We ran r2SCAN on PdBe3B2 (Imm2) and found that its formation enthalpy is 0.1 eV atom⁻¹.
We ran r2SCAN+U+rVV10 on Rb2CrCl4 (P21/c) and found that its V/N is 30 A^3/atom. In experiments on Rb2CrCl4 (I4/mmm), the volume is 29.78 Å³/atom (diffraction).
We ran r2SCAN+rVV10 on KGeBr$_{3}$ (No. 63) and found that its magnetic moment per atom is 0.0 μ_B/atom.
When CrPbO$_{3}$ (No. 148) is calculated with HSE06, the computed band gap is 0.0 eV.
When Gd$_{4}$CON$_{2}$ (No. 166) is calculated with r2SCAN, the V/N is 16 A^3/atom.
We ran r2SCAN on MoTiLaSrO$_{6}$ (No. 82) and found that its max. atomic moment is 1.37 μB, its saturation magnetisation μ_0M_s is 0.00 T and its ferromagnetic stabilization energy relative to the lowest competing magnetic order is -111.2 meV per magnetic atom.
We ran r2SCAN on VCuSe$_{2}$ (No. 122) and found that its magnetic moment per atom is 0.5 μ_B/atom.
We ran HSE06 on ScAl4CON3 (R3m) and found that its computed band gap is 2.1 eV.
When Sr4CaGaSi2 (I4/mcm) is calculated with r2SCAN, the V/N is 33 A^3/atom.
We ran r2SCAN+U on MnCoNd$_{2}$O$_{6}$ (No. 11) and found that its theoretical density is 7.12 g cm⁻³, its E$_{compound}$ − E$_{competing}$ phases is 26 meV/atom and its D(E$_{F}$) is 0.10 per eV per atom.
We ran r2SCAN+rVV10 on Au$_{2}$Cs$_{2}$Se$_{3}$ (No. 15) and found that its theoretical density is 6.44 g cm⁻³, its E$_{compound}$ − E$_{competing}$ phases is 10 meV/atom and its cohesive energy of the solid is 3.24 eV atom⁻¹.
We ran r2SCANh on SrBe3O4 (P-62c) and found that its V/N is 10 A^3/atom. Experiment gives SrBe3O4 (P-62c) a volume of 10.21 Å³/atom (diffraction).
We ran r2SCAN on PbBe3O4 (P-62c) and found that its theoretical density is 5.98 g cm⁻³, its E$_{compound}$ − E$_{competing}$ phases is 120 meV/atom and its cohesive energy of the solid is 5.62 eV atom⁻¹.
We ran r2SCAN on GaLiH$_{4}$ (No. 9) and found that its formation enthalpy is -0.1 eV atom⁻¹.
We ran r2SCAN on Rh$_{3}$Sc$_{2}$Ge (No. 194) and found that its formation enthalpy is -0.9 eV atom⁻¹.
When TiB$_{4}$CO$_{6}$ (No. 216) is calculated with r2SCAN, the V/N is 8 A^3/atom.
When BeMgTe$_{2}$ (No. 33) is calculated with HSE06, the computed band gap is 3.3 eV.
We ran r2SCAN on SnRh$_{2}$Li$_{6}$ (No. 191) and found that its magnetic moment per atom is 0.0 μ_B/atom.
We ran r2SCAN on FeMnSe$_{2}$ (No. 122) and found that its energy separation between spin-up and spin-down conduction band minima is 0.40 eV.
We ran PBE on Rb4Pb4Sn5 (I4) and found that its magnetic moment per atom is 0.0 μ_B/atom.
We ran r2SCAN on Al$_{2}$SrSi$_{2}$ (No. 139) and found that its formation enthalpy is -0.3 eV atom⁻¹.
We ran PBE on MgScO$_{4}$B (No. 8) and found that its formation enthalpy is -2.9 eV atom⁻¹.
When MgCl$_{2}$O$_{8}$ (No. 14) (species: Cl2) is calculated with r2SCAN, the reaction energy for Cl$_{2}$ evolution is 0.55 eV per molecule and the weight fraction released as Cl$_{2}$ in the first step is 31.8 %.
We ran r2SCAN on Mo$_{2}$B$_{4}$C (No. 194) and found that its V/N is 9 A^3/atom.